First-principles data

compound	symmetry	method	ΔHf [eV/atom]	experiment
monoclinic B2 La5 N4 O2	C2/m	PBEsol	-1.92	-
orthorhombic O6 Pb1 Ti2	Pbcn	r2SCAN	-2.53	-
orthorhombic Bi1 Cs5 O1	Immm	r2SCAN+rVV10	-0.81	-
tetragonal Al1 Cu2 In1 Te4	I-4	HSE06	-0.47	-
cubic bismuth silicon oxide	I23	HSE06	-1.29	-
Sm2O2Se	P-3m1	HSE06+D3	-3.33	-
olivine LiFeAsO4	Pnma	r2SCAN+U	-1.79	-
Pb2La4Cl3	P-3m1	rev-vdW-DF2	-1.45	-
monoclinic calcium pyrovanadate	C2/m	r2SCAN	-3.02	Ca2V2O7 (P-1): formation enthalpy = -3088.6 kJ/mol, or -2.9101 eV/atom (298 K)
monoclinic Mg3 O4 Zn1	Cm	HSE06	-2.42	-
Be4TeO7	F-43m	r2SCAN	-2.36	-
orthorhombic Cl1 F1 H1 Tl1	Ima2	optB86b-vdW	-1.35	-
monoclinic Ca1 Te4 Y2	C2/m	HSE06	-1.73	-
CuAu-ordered InGaSb2	P-4m2	HSEsol	-0.20	-
orthorhombic N2 Y1 Zr2	Immm	r2SCAN	-1.57	-
Te2Se3Br	P-1	r2SCAN+rVV10	-0.06	-
RaTi5O11	P21/c	r2SCANh	-3.39	-
B33 HfNi	Cmcm	r2SCAN	-0.50	formation enthalpy = -96.7 kJ/mol (by direct synthesis calorimetry)
trigonal F6 Ga1 K1 Ni1	P312	r2SCAN+U	-2.79	-
Ho4Mn3RuSi4	P-4m2	r2SCAN	-0.72	-
tetragonal B3 Mn5	I4/mcm	r2SCAN	-0.31	-
orthorhombic Na1 Pb4 S5	Immm	r2SCAN+rVV10	-0.73	-
tetragonal Mg2 P4 Si1 Sn1	I-4	HSE06	-0.44	-
rhombohedral holmium sesquisulfide	R-3c	r2SCAN+rVV10	-2.40	-